Computed values

* Ca₄PAsBr₂ (space group P2/m), Heᵢ× center, 32 atoms/cell: HLE16 computed largest spacing between adjacent energy levels near the Fermi level 2.228 eV, computed occupied-unoccupied gap 2.228 eV
* Hf2Ti3N4 (space group P-3m1): r2SCAN+rVV10 near-Fermi-level density of states (DOS, window half-width ≈ 0.4 eV) 0.437 states/eV per atom
* Sn₃MgO₄ (space group C2/m): HSE06+D3 cell volume per atom 17 Å3/atom
* Sn₇Ge₆Si₃ (space group P3m1), V_Sn× center (site 7 of 7), 48 atoms/cell: r2SCAN average nearest-neighbor outward relaxation at the defect site -0.557 angstrom, largest host-atom relaxation distance 0.616 angstrom
* Magnéli phase Ti₅O₉, Ca_Ti center (site 5 of 6), on 1 of 10 sublattice sites: WC near-Fermi-level density of states (DOS, window half-width ≈ 0.4 eV) 0.362 states/eV per atom, electron spin polarization in an energy window around E_F 16.44 %, net magnetic moment of the simulation cell (spin only) 0.899 Bohr magnetons, largest local spin magnetic moment μ_spin 0.437 Bohr magnetons
* NbSeO₅ (space group P1), Sc_Nb center (6-fold site), on 1 of 4 sublattice sites: r2SCAN lattice parameter a 5.269 angstrom, lattice constant b 5.570 angstrom, unit cell dimension c 7.561 angstrom, mean dopant-site bond length (CN = 6) 2.111 angstrom, volumetric strain based on volume per atom 0.388 %
* Cd₂MgS₃, film with its surfaces parallel to the (101̄0) planes, approximately 10 Å thick, {211} in cubic notation, with mercury replacing the outermost cadmium: PBEsol mean nearest-neighbor separation 2.498 angstrom, distance between the outermost atomic planes 8.478 angstrom, distance from a substituted site to the nearest host atom in the film 2.458 angstrom
* ScK₂CsP₂O₈ (space group P3̄m1), Na_K center, on 1 of 4 sublattice sites: r2SCAN lattice parameter a 5.471 angstrom, unit cell dimension c 7.804 angstrom, mean dopant-site bond length (CN = 7) 2.793 angstrom, volumetric strain based on volume per atom -1.972 %
* Ni₃Ge₄ (space group C2/m), (001) surface plane, 14.0 Å slab: r2SCAN surface energy σ 1.3 J m-2
* NbNiSi2 (space group P4/nmm), (100) surface, 3.5 Å film: PBEsol surface energy σ 2.4 J m-2
* Sc₅TeSe₅ (space group P1̄), Br_Se center (site 3 of 3), on 1 of 15 sublattice sites: optB88-vdW (remark: doubtful: it includes the strain energy of another functional's geometry) substitution energy E_sub 0.5 eV
* Y₄SbBi₃ (space group P2/c), V_Bi× center (site 1 of 3), vs. pure elements, 32 atoms/cell: r2SCAN defect formation energy 3.2 eV
* CoPt3Al4 (space group R3): LDA (remark: doubtful: it includes the strain energy of another functional's geometry) ΔH_mix relative to PtAl (P213) and CoAl (P213) 27.58 meV per atom
* Cd₂PbTe₃ (space group P1), Pb_Cd× center (site 1 of 4), 36 atoms/cell: HSE06 computed largest spacing between adjacent energy levels near the Fermi level 1.188 eV, computed occupied-unoccupied gap 1.188 eV
* FeTeO₃F (space group P2₁/c): PBEsol (remark: not the ground state) largest local spin magnetic moment μ_spin 3.874 Bohr magnetons
* GaCa₅Ge₂ (space group I4/mcm), Si_Ga center, on 1 of 4 sublattice sites: HSE06 (remark: doubtful: the average over energy may be far from the value at the Fermi level itself, and can even change the other way) near-Fermi-level density of states (DOS, window half-width ≈ 0.4 eV) 0.440 states/eV per atom
* V3Pd4 (space group Cmmm), Pt substituting for Pd (15-fold site), 1 in 16: r2SCAN+SOC substitution energy E_sub -0.5 eV
* AuK₂Br₅ (space group I4mm): HSE06 computed band gap E_g 1.5 eV
* SnGe₂Si₄C₃ (space group Cm): PBEsol (remark: doubtful: the cell and its end members may not have kept one structure) ΔH_mix relative to Sn₃Si₄C₃ (Cm) and Ge₃Si₄C₃ (Cm) -11.23 meV per atom
* Al₃AgLa₃Ge₂ (space group P6̄2m), (101̄0) surface plane, 6.3 Å slab: HSE03 near-Fermi-level density of states (DOS, window half-width ≈ 0.2 eV) 0.303 states/eV per atom
* CaCs₂I₄ (space group I4/mmm), Br_I center (2-fold site), on 1 of 20 sublattice sites: HSE06 computed largest spacing between adjacent energy levels near the Fermi level 4.797 eV, computed occupied-unoccupied gap 4.797 eV
* Mg₂Pb₂As₂O₈ClF (space group C2): r2SCAN E_form -1.9 eV atom⁻¹
* Zn₈S₃Te₅ (space group Pm), V_Zn× center (site 1 of 8), vs. pure elements, 32 atoms/cell: PBEsol defect formation energy 2.1 eV
* Zn₂Hg₃Te₅ (space group I4̄m2): PBEsol (remark: without LO-TO splitting) maximum zone-center phonon frequency (no LO-TO splitting) 179 cm⁻¹
* Al₂In₄P₃Sb₂As (space group R3): PBEsol cell volume per atom 27 Å3/atom
* NbLa₂MgO₆ (space group R3̄), (112̄0) surface plane, 11.4 Å slab: r2SCAN electron affinity (EA) 2.9 eV
* Cr₂Ti₂C₃ (space group C2/m), (001) surface plane, 9.6 Å slab: LDA (remark: doubtful: the result may owe much to the strain of another method's geometry) work function Φ 3.8 eV
* Co₂NbTe₃ (space group P2₁/m), freestanding sheet, 2L: HSEsol magnetic moment 0.5 Bohr magnetons per atom
* Au₂Yb (space group I4/mmm), (110) surface plane, 5.2 Å slab: r2SCAN surface energy σ 0.8 J m-2
* chalcopyrite silver thioaluminate: DD-r2SCANH computed largest spacing between adjacent energy levels near the Fermi level 3.790 eV, computed occupied-unoccupied gap 3.790 eV [measured: band gap 3.13 eV (single crystal, room-temperature gap)]
* V3Ni4Si4 (space group Immm), Ga substituting for Si (8-fold site), 1 in 12: PBEsol near-Fermi-level density of states (DOS, window half-width ≈ 0.4 eV) 0.859 states/eV per atom, electron spin polarization in an energy window around E_F 9.27 %, net magnetic moment of the simulation cell (spin only) 5.126 Bohr magnetons, largest local spin magnetic moment μ_spin 0.563 Bohr magnetons
* NbSn2S6 (space group C2/m), sheet, 1 layer: SOGGA near-Fermi-level density of states (DOS, window half-width ≈ 0.2 eV) 0.205 states/eV per atom